First-principles data

NaCaCdAs (space group F-43m, cubic) by PBEsol (remark: without LO-TO splitting) -> ω_max(Γ) 182 cm-1
BaCuAlSi2 (space group I-4m2) by LAK -> electronic density of states near the Fermi level (within about 0.2 eV) 0.191 states/eV per atom
Sn2CGe (space group P6_3mc, hexagonal) by r2SCAN -> V/N 22.0 Å^3/atom
Nb4C2PS (space group P-6m2, hexagonal) by SevenNet-l3i5 (machine-learned potential) -> frequency of the lowest Γ-point optical mode (negative values denote imaginary frequencies) 66.76 cm-1
H2HgNCl (space group Pmma), -0.5% uniaxial strain along [010] by rVV10 -> V/N 15.4 Å^3/atom
BaGaGe (space group P-6m2, hexagonal), with the lattice vectors of BaAuGe by PBEsol -> electronic density of states near the Fermi level (within about 0.2 eV) 0.555 states/eV per atom, avg. Fermi velocity vF 4.986 10⁵ m/s, Drude ħω_p (rms average over x, y and z) 4.027 eV, bare in-plane plasma frequency ωp,ab 4.670 eV, c-axis Drude plasma frequency 2.240 eV, directionally averaged resistivity–mean free path product 18.09 10⁻¹⁶ Ω m²
Ga2Al3N5 (space group Imm2), at 15 GPa by HSE06 -> calculated minimum direct band gap 4.686 eV; vs experimental value: Al0.6Ga0.4N (alloy, wurtzite, P63mc): band gap = 4.72 eV (film, 295 K, optical transmission)
Cu2Ga2SeTe3 (space group C2, monoclinic) by r2SCAN -> formation energy -0.39 eV atom⁻¹